Calculated properties

[PET-OMat-S (machine-learned potential)] ScPd14Zn (space group P4/mmm): shear modulus (VRH average) = 42.93 GPa, aggregate Young's modulus Y (VRH) = 117.6 GPa, second-order elastic constant C11 = 226.3 GPa, second-order elastic constant C12 = 88.46 GPa, second-order elastic constant C13 = 137.5 GPa, second-order elastic constant C33 = 180.0 GPa
[HSE06] cesium copper cadmium selenide CsCuCdSe₂ (space group Cmme): shear modulus (VRH average) = 6.97 GPa, aggregate Young's modulus Y (VRH) = 18.43 GPa, Poisson's ratio (Voigt–Reuss–Hill average) = 0.322, vL (polycrystal) = 2.299 km s⁻¹, polycrystalline shear wave velocity = 1.179 km s⁻¹, Debye temperature ΘD from the average sound velocity = 125.3 K
[PET-MAD-S 1.6 (machine-learned potential)] Ti-In-Al compound Ti₃InAl₂ (space group P4/mmm): shear modulus (VRH average) = 63.42 GPa, aggregate Young's modulus Y (VRH) = 158.6 GPa, second-order elastic constant C11 = 200.7 GPa, second-order elastic constant C12 = 40.02 GPa, second-order elastic constant C13 = 80.32 GPa, second-order elastic constant C33 = 151.9 GPa
[PET-MAD-S 1.6 (machine-learned potential)] TaNbAsP (space group Cm): shear modulus (VRH average) = 99.44 GPa, aggregate Young's modulus Y (VRH) = 248.2 GPa, ω_max(Γ) of the simulation cell = 374.0 cm-1, ΔE_mix vs. Cm Nb₂AsP and Cm Ta₂AsP = 0.817 meV/atom, Poisson's ratio (Voigt–Reuss–Hill average) = 0.248, vL (polycrystal) = 5.598 km s⁻¹
[PET-OMAD-S (machine-learned potential)] Ga₄NbVP₂O₁₆ (space group I4̄): shear modulus (VRH average) = 13.98 GPa, aggregate Young's modulus Y (VRH) = 32.19 GPa, ω_max(Γ) of the simulation cell = 1097 cm-1, ΔE_mix vs. P4̄ Ga₂VPO₈ and P4̄ Ga₂NbPO₈ = -0.135 meV/atom, Poisson's ratio (Voigt–Reuss–Hill average) = 0.152, vL (polycrystal) = 3.408 km s⁻¹
[MACE-MPA-0 (machine-learned potential)] MgZn₅S₃Se₃ (space group Cm): shear modulus (VRH average) = 26.45 GPa, aggregate Young's modulus Y (VRH) = 69.30 GPa, Poisson's ratio (Voigt–Reuss–Hill average) = 0.310
[PET-OMat-S (machine-learned potential)] strontium magnesium platinum silicide SrMg₂PtSi (space group I4mm): shear modulus (VRH average) = 25.84 GPa, aggregate Young's modulus Y (VRH) = 67.33 GPa, second-order elastic constant C11 = 90.37 GPa, second-order elastic constant C12 = 27.90 GPa, second-order elastic constant C13 = 45.65 GPa, second-order elastic constant C33 = 98.53 GPa
[PET-OMat-S (machine-learned potential)] Mn-Fe-Co-Pd compound MnFeCoPd (space group P4mm) (remark: doubtful: it relaxed to a cell whose proportions differ from the given one's by over 8%): shear modulus (VRH average) = 51.82 GPa, aggregate Young's modulus Y (VRH) = 137.1 GPa, second-order elastic constant C11 = 174.8 GPa, second-order elastic constant C12 = 87.30 GPa, second-order elastic constant C13 = 122.5 GPa, second-order elastic constant C33 = 152.5 GPa
[PET-OMAD-S (machine-learned potential)] Ag₂SnSe₂Te (space group Cmc2₁): shear modulus (VRH average) = 11.86 GPa, aggregate Young's modulus Y (VRH) = 32.77 GPa, Poisson's ratio (Voigt–Reuss–Hill average) = 0.382, vL (polycrystal) = 3.219 km s⁻¹, polycrystalline shear wave velocity = 1.408 km s⁻¹, Debye temperature ΘD from the average sound velocity = 154.6 K
[PET-OMat-S (machine-learned potential)] nickel platinum silicide Ni₃Pt₅Si₄ (space group I4̄2m): shear modulus (VRH average) = 45.45 GPa, aggregate Young's modulus Y (VRH) = 126.0 GPa, ω_max(Γ) of the simulation cell = 418.3 cm-1, Poisson's ratio (Voigt–Reuss–Hill average) = 0.386, vL (polycrystal) = 4.525 km s⁻¹, polycrystalline shear wave velocity = 1.948 km s⁻¹
[EAM (force field)] Co-Pd-Ni compound CoPd₂Ni₄ (space group R3m): shear modulus (VRH average) = 57.78 GPa, aggregate Young's modulus Y (VRH) = 154.0 GPa, second-order elastic constant C11 = 247.7 GPa, second-order elastic constant C12 = 114.0 GPa, second-order elastic constant C13 = 97.39 GPa, second-order elastic constant C33 = 270.1 GPa
[PET-MAD-S 1.6 (machine-learned potential)] V-Ru compound V₇Ru₅ (space group Cmmm): shear modulus (VRH average) = 86.92 GPa, aggregate Young's modulus Y (VRH) = 226.4 GPa, Poisson's ratio (Voigt–Reuss–Hill average) = 0.302, vL (polycrystal) = 5.847 km s⁻¹, polycrystalline shear wave velocity = 3.112 km s⁻¹, Debye temperature ΘD from the average sound velocity = 437.1 K
[r2SCAN] sodium platinum selenide Na₂PtSe₂ (space group Cmc2₁): shear modulus (VRH average) = 15.23 GPa, aggregate Young's modulus Y (VRH) = 40.24 GPa, Poisson's ratio (Voigt–Reuss–Hill average) = 0.321, vL (polycrystal) = 3.139 km s⁻¹, polycrystalline shear wave velocity = 1.611 km s⁻¹, Debye temperature ΘD from the average sound velocity = 190.0 K
[PET-OMAD-S (machine-learned potential)] Al-Sc-Cd compound Al₂ScCd (space group I4/mmm): shear modulus (VRH average) = 38.12 GPa, aggregate Young's modulus Y (VRH) = 97.66 GPa, second-order elastic constant C11 = 120.6 GPa, second-order elastic constant C12 = 51.47 GPa, second-order elastic constant C13 = 55.20 GPa, second-order elastic constant C33 = 104.7 GPa
[PET-MAD-S 1.6 (machine-learned potential)] Zr-Ti-Cu compound Zr₂TiCu (space group P4/mmm): shear modulus (VRH average) = 31.22 GPa, aggregate Young's modulus Y (VRH) = 84.85 GPa, second-order elastic constant C11 = 137.7 GPa, second-order elastic constant C12 = 77.01 GPa, second-order elastic constant C13 = 92.95 GPa, second-order elastic constant C33 = 105.8 GPa
[PET-OMat-S+D3(BJ) (machine-learned potential)] wurtzite InAs (space group P6₃mc): shear modulus (VRH average) = 24.71 GPa, aggregate Young's modulus Y (VRH) = 64.13 GPa, second-order elastic constant C11 = 87.75 GPa, second-order elastic constant C12 = 41.44 GPa, second-order elastic constant C13 = 27.69 GPa, second-order elastic constant C33 = 105.9 GPa; vs measured: InAs (F-43m): shear modulus = 28 GPa, Young's modulus = 74 GPa
[PBEsol] lead tin sulfide Pb₄Sn₃S₇ (space group R3m): shear modulus (VRH average) = 33.51 GPa, aggregate Young's modulus Y (VRH) = 84.79 GPa, second-order elastic constant C11 = 102.9 GPa, second-order elastic constant C12 = 30.71 GPa, second-order elastic constant C13 = 46.89 GPa
[SevenNet-0 (machine-learned potential)] ZrMn2B2 (space group I4/mmm): shear modulus (VRH average) = 81.25 GPa, aggregate Young's modulus Y (VRH) = 221.8 GPa, second-order elastic constant C11 = 331.3 GPa, second-order elastic constant C12 = 278.4 GPa, second-order elastic constant C13 = 199.5 GPa, second-order elastic constant C33 = 450.2 GPa
[r2SCAN] rock-salt PbSe (space group Fm-3m): shear modulus (VRH average) = 29.53 GPa, aggregate Young's modulus Y (VRH) = 74.39 GPa, second-order elastic constant C11 = 128.0 GPa, second-order elastic constant C12 = 13.34 GPa, second-order elastic constant C44 = 18.30 GPa, Poisson's ratio (Voigt–Reuss–Hill average) = 0.260; vs measured: shear modulus = 25.3 GPa (300 K, from measured sound speeds, ultrasonic pulse-echo), Young's modulus = 65.2 GPa (rock salt, ultrasonic sound velocity), C11 = 124 GPa (300 K), C12 = 19.3 GPa (300 K), C44 = 15.9 GPa (300 K), Poisson's ratio = 0.291 (isotropic average of measured elastic constants)
[PBEsol] beryllium zinc selenide BeZn₃Se₄ (space group P4̄3m): shear modulus (VRH average) = 33.24 GPa, aggregate Young's modulus Y (VRH) = 85.83 GPa, second-order elastic constant C11 = 97.28 GPa, second-order elastic constant C12 = 54.01 GPa, second-order elastic constant C44 = 44.34 GPa, Poisson's ratio (Voigt–Reuss–Hill average) = 0.291
[SevenNet-l3i5 (machine-learned potential)] yttrium iron boride YFeB (space group P4/nmm): shear modulus (VRH average) = 44.09 GPa, aggregate Young's modulus Y (VRH) = 111.1 GPa, second-order elastic constant C11 = 184.7 GPa, second-order elastic constant C12 = 36.51 GPa, second-order elastic constant C13 = 48.20 GPa, second-order elastic constant C33 = 91.43 GPa
[PET-OMat-S (machine-learned potential)] AgAlSSe (space group Cc): shear modulus (VRH average) = 18.38 GPa, aggregate Young's modulus Y (VRH) = 49.79 GPa, ω_max(Γ) of the simulation cell = 411.3 cm-1, Poisson's ratio (Voigt–Reuss–Hill average) = 0.354, vL (polycrystal) = 4.319 km s⁻¹, polycrystalline shear wave velocity = 2.051 km s⁻¹
[PET-MAD-S 1.6 (machine-learned potential)] Ag-Cu compound AgCu₉ (space group C2/m): shear modulus (VRH average) = 46.16 GPa, aggregate Young's modulus Y (VRH) = 123.6 GPa, Poisson's ratio (Voigt–Reuss–Hill average) = 0.339, vL (polycrystal) = 4.508 km s⁻¹, polycrystalline shear wave velocity = 2.223 km s⁻¹, Debye temperature ΘD from the average sound velocity = 323.8 K
[PBEsol] Ca-Pt-Ga compound Ca₃Pt₄Ga₂ (space group C2/m): shear modulus (VRH average) = 33.04 GPa, aggregate Young's modulus Y (VRH) = 88.06 GPa, Poisson's ratio (Voigt–Reuss–Hill average) = 0.333, vL (polycrystal) = 3.757 km s⁻¹, polycrystalline shear wave velocity = 1.881 km s⁻¹, Debye temperature ΘD from the average sound velocity = 229.4 K
[Stillinger-Weber (force field)] CdZn₄Se₄Te (space group Imm2): shear modulus (VRH average) = 28.01 GPa, aggregate Young's modulus Y (VRH) = 73.51 GPa, Poisson's ratio (Voigt–Reuss–Hill average) = 0.312, vL (polycrystal) = 4.331 km s⁻¹, polycrystalline shear wave velocity = 2.263 km s⁻¹, Debye temperature ΘD from the average sound velocity = 258.4 K
[PET-OMat-S (machine-learned potential)] Rh-Co-Ga compound Rh₃CoGa₄ (space group P4/mmm): shear modulus (VRH average) = 61.03 GPa, aggregate Young's modulus Y (VRH) = 163.7 GPa, second-order elastic constant C11 = 235.5 GPa, second-order elastic constant C12 = 140.1 GPa, second-order elastic constant C13 = 138.8 GPa, second-order elastic constant C33 = 240.0 GPa
[PET-OMAD-S (machine-learned potential)] Ca-Pd-Ag compound Ca₅PdAg₄ (space group P4/mmm): shear modulus (VRH average) = 20.81 GPa, aggregate Young's modulus Y (VRH) = 53.97 GPa, second-order elastic constant C11 = 66.23 GPa, second-order elastic constant C12 = 33.68 GPa, second-order elastic constant C13 = 33.58 GPa, second-order elastic constant C33 = 64.26 GPa
[PET-MAD-S 1.6 (machine-learned potential)] Au-Cu compound Au₄Cu (space group I4/mmm): shear modulus (VRH average) = 27.44 GPa, aggregate Young's modulus Y (VRH) = 76.64 GPa, Poisson's ratio (Voigt–Reuss–Hill average) = 0.397, vL (polycrystal) = 3.061 km s⁻¹, polycrystalline shear wave velocity = 1.267 km s⁻¹, Debye temperature ΘD from the average sound velocity = 167.5 K
[PET-OMAD-S (machine-learned potential)] Pd-Au-Al compound Pd₅AuAl₆ (space group P2/m): shear modulus (VRH average) = 47.44 GPa, aggregate Young's modulus Y (VRH) = 128.7 GPa, Poisson's ratio (Voigt–Reuss–Hill average) = 0.356, vL (polycrystal) = 4.971 km s⁻¹, polycrystalline shear wave velocity = 2.351 km s⁻¹, Debye temperature ΘD from the average sound velocity = 324.0 K
[HSE06] Al₂Si₂SO₅ (space group Cm): shear modulus (VRH average) = 83.45 GPa, aggregate Young's modulus Y (VRH) = 209.6 GPa, ΔE_mix vs. P3̄1m AlSiO₃ and P3̄1m AlSiS₃ = 76.41 meV/atom, Poisson's ratio (Voigt–Reuss–Hill average) = 0.256, vL (polycrystal) = 8.992 km s⁻¹, polycrystalline shear wave velocity = 5.152 km s⁻¹
[PET-OMAD-S (machine-learned potential)] Ru3Pd3Al2Ga4 (space group C2/m): shear modulus (VRH average) = 77.59 GPa, aggregate Young's modulus Y (VRH) = 203.0 GPa, ω_max(Γ) of the simulation cell = 321.7 cm-1, ΔE_mix vs. P4/mmm RuPdGa₂ and P4/mmm RuPdAl₂ = -1.942 meV/atom, Poisson's ratio (Voigt–Reuss–Hill average) = 0.308, vL (polycrystal) = 5.379 km s⁻¹
[PBEsol] KGaH2 (space group Cmcm): shear modulus (VRH average) = 12.45 GPa, aggregate Young's modulus Y (VRH) = 31.16 GPa, Poisson's ratio (Voigt–Reuss–Hill average) = 0.251, vL (polycrystal) = 3.784 km s⁻¹, polycrystalline shear wave velocity = 2.181 km s⁻¹